Crystal; Symmetry; Functional; Volume [Å³ per atom]; experimental value
In3TaS4; I-43m, cubic; r2SCAN+rVV10; 26.9; -
MgZn2-type ScOs2; -; DFT-r2SCAN; 16.5; -
Tm2Mo2C3; C2/m, monoclinic; DFT-r2SCAN; 14.3; -
LuOCl; P4/nmm; DFT-r2SCAN; 16.4; -
Ag2ZnBr4; Fd-3m; r2SCAN+rVV10; 26.0; -
BaHo2BeO5; P4/mbm; DFT-r2SCAN; 12.4; -
BaMg2Si2; I4/mmm, tetragonal; DFT-PBE; 24.0; volume = 23.98 Å³/atom (diffraction)
Re2Os2Ir; R-3m, rhombohedral; DFT-r2SCAN; 14.3; -